Computed values

Within r2SCAN meta-GGA, GaMg2AgS4 (I-42m) is found to have a ΔHf of -1.1 eV per atom.
Al2Ge2O7 (C2/c) was studied in DFT (PBEsol), where its density equals 4.07 g/cm3 and its energy relative to competing phases equals 48 meV per atom.
Within r2SCAN meta-GGA, CdCuAgSiTe4 (I-4) is found to have a ΔHf of -0.2 eV per atom.
a (101)-oriented orthorhombic InS surface was studied in r2SCAN meta-GGA, where its ionization potential equals 5.6 eV.
CoS2C2N2 (C2/m) was studied in r2SCAN with the gap of HSE06, with independent particles, where its film k at 248 nm equals 0.45 and its n_film(248 nm) equals 2.34.
Experiment gives Zr2La2O7 (Fd-3m) a density of 6.07 g/cm³ (pyrochlore, single crystal, X-ray density, X-ray diffraction). Within HSE06 hybrid DFT, Zr2La2O7 pyrochlore is found to have a computed smallest valence-to-conduction band separation at the same k-point of 5.65 eV, a density of 6.06 g/cm3 and an energy relative to competing phases of -54 meV per atom.
PbCuAsS3 (Pmn21) was studied in r2SCAN+rVV10, where its net magnetic moment μ equals 0.0 μ_B/atom.
Within r2SCAN, of the electrons alone, at long wavelengths, ternary skutterudite Ge3Ir2Se3 is found to have a refractive index anisotropy (Δn) of 0.022 and an index of refraction (n) of 3.684.
When UO2F2 (R-3m) is measured, the volume is 16.03 Å³/atom (diffraction). Within HSE06+D3, UO2F2 (R-3m) is found to have a V/N of 15 Å³/atom.
Y3SiS2 (Immm) was studied in r2SCAN meta-GGA, where its transport spin polarisation Pt (negative for minority spin) equals 0.00 %, its minimum plasma energy ħω_p over all directions equals 3.70 eV, its largest principal plasma frequency equals 4.46 eV, its electron mean free path–resistivity product λρ_0 equals 22.7 10⁻¹⁶ Ω m², its product of bulk resistivity and mean free path along the most favourable axis equals 20.1 10⁻¹⁶ Ω m² and its highest ρλ among the transport axes equals 26.1 10⁻¹⁶ Ω m².
Ca2OSe (Pmmn) was studied in r2SCAN meta-GGA, where its a-axis lattice thermal conductivity at room temperature (r2SCAN, phonon BTE) equals 5.35 W m-1 K-1, its κL along b at room temperature (r2SCAN, phonon BTE) equals 8.25 W m-1 K-1, its c-axis phonon thermal conductivity κph at room temperature (Boltzmann transport equation, r²SCAN meta-GGA) equals 4.10 W m-1 K-1, its Λ at κ_cum/κL = 0.5 (r2SCAN phonon BTE, 300 K) equals 12.8 nm, its directionally averaged lattice thermal conductivity κl at room temperature for a monoisotopic composition (Peierls–Boltzmann equation, r2SCAN) equals 6.05 W m-1 K-1 and its four-phonon contribution to the total scattering rate of heat-carrying phonons at room temperature (BTE, r2SCAN) equals 9.3 %.
HgCu2SiS4 (I-42m) (temperature: 600, carriers: holes, doping: 19) was studied in r2SCAN meta-GGA, where its hole drift mobility along the second-best axis at T = 600 K from AMSET equals 5 cm²/Vs, its POP share of the total hole scattering rate at 600 K (pure crystal) equals 94 %, its polar optical phonon scattering rate of holes in the pure crystal at 600 K equals 230.0 per ps, its μp from AMSET at 600 K and 10¹⁹ holes/cm³ equals 5 cm²/Vs, its electrical conductivity σ computed with AMSET for 10¹⁹ cm⁻³ hole doping at 600 K equals 7 S/cm and its p-type PF_max (AMSET, best axis, 600 K) equals 22.4 μW/(cm K²).
Within r2SCAN meta-GGA, Mo2SbS2 (P21/m) is found to have a root mean square Fermi velocity of 3.74 10⁵ m/s, a plasma frequency for light polarized along a of 1.40 eV, a plasma frequency for light polarized along b of 4.02 eV and an unscreened plasma frequency along c of 1.69 eV.
Experiment gives Ga2Cd3Ge3O12 (Ia-3d) a refractive index of 1.96 (at 589 nm). Within an independent-particle absorption spectrum (r2SCAN, shifted to HSE06's gap), Ga2Cd3Ge3O12 garnet is found to have a sub-direct-gap refractive index n(589 nm) of 1.94, a computed absorption onset relative to the band gap of 0.68 eV, a Δn(589 nm) of 0.000 and a real refractive index (589 nm) of 1.938.
Ag5Pd3 (R-3m) was studied in r2SCAN, from the optical spectrum, where its ωp,intra equals 6.52 eV.
Within r2SCAN meta-GGA, beta-Ca3N2 is found to have a bulk elastic modulus of 77 GPa.
CoNb4Ge (P4/mcc) was studied in anisotropic Eliashberg theory in r2SCAN, where its anisotropic Eliashberg Tc (r2SCAN, with any spin-orbit correction) equals 3.8 K.
Os7B3 (P63mc) was studied in r2SCAN meta-GGA, where its net magnetic moment μ equals 0.0 μ_B/atom.
Within r2SCAN+rVV10, Mo3InSe3 (P63/m) is found to have a V/N of 22 Å³/atom.
When Nb2CaO6 (Pbcn) is measured, the formation enthalpy is -2664 kJ/mol (powder, 298.15 K). Within DFT (PBEsol), Nb2CaO6 (Pbcn) is found to have a ΔHf of -2.9 eV per atom.
Within Boltzmann equation in PET-OMat, on a structure that the potential relaxed and DFT didn't, Cu5O10As2 (P-1) (temperature: 300) (remark: without scattering by spins) is found to have a mean phonon thermal conductivity κph at room temperature from the Peierls-Boltzmann equation with a learned interatomic potential of 2.71 W m-1 K-1, a MLIP-BTE lattice thermal conductivity κL in the best-conducting direction at room temperature of 4.19 W m-1 K-1, a lowest principal lattice thermal conductivity (LTC) at room temperature from a phonon BTE calculation with a machine learning potential (MLP) of 1.26 W m-1 K-1, a ratio of maximum to minimum directional lattice thermal conductivity at room temperature from the Boltzmann transport equation with a machine learning interatomic potential of 3.33, a MLIP-BTE average κ_lat at room temperature with no isotope scattering of 2.71 W m-1 K-1 and a lattice thermal conductivity along the a axis at room temperature from the Boltzmann transport equation with a machine learning interatomic potential of 3.47 W m-1 K-1.
Within HSE06 hybrid DFT, ZnMg4O5 (C2/m) is found to have a κL along a at room temperature (HSE06, BTE) of 15.23 W m-1 K-1, a lattice thermal conductivity along the b axis at room temperature from the Boltzmann transport equation with HSE06 of 20.15 W m-1 K-1, a phonon thermal conductivity along c at room temperature from Boltzmann transport calculations with the HSE06 hybrid functional of 13.48 W m-1 K-1, a phonon mean-free-path at a normalised accumulated thermal conductivity of 0.5 at room temperature (Peierls–Boltzmann equation, HSE06) of 50.1 nm, an isotropic average of κl at room temperature in the absence of isotopic disorder (HSE06 Boltzmann transport calculation) of 16.15 W m-1 K-1 and a 4ph share of the total scattering rate of heat-carrying phonons at room temperature (HSE06 phonon BTE) of 9.0 %.
PdHfMg (P4/nmm) (compare: mixture) was studied in DFT (PBEsol), where its PBEsol equilibrium volume equals 18.11 Å³/atom and its E_f (PBEsol) equals -0.532 eV per atom.
ZnTi2N (Cmcm) was studied in r2SCAN meta-GGA, where its r2SCAN resistivity of a square wire of width 8 nm at room temperature, including any spin-orbit correction equals 47.7 μΩ-cm, its Drude transport lifetime τtr at room temperature equals 9.4 fs, its phonon-limited resistivity at 77 K from the Ziman formula (r2SCAN, including any spin-orbit correction) equals 5.86 μΩ-cm, its r2SCAN plasma frequency equals 3.09 eV, its relative increase in electron-phonon resistivity with temperature at room temperature in r²SCAN (spin-orbit correction included, if any) equals 0.415 % per K and its resistivity anisotropy ρ_max/ρ_min (r2SCAN, with any spin-orbit correction) equals 2.16.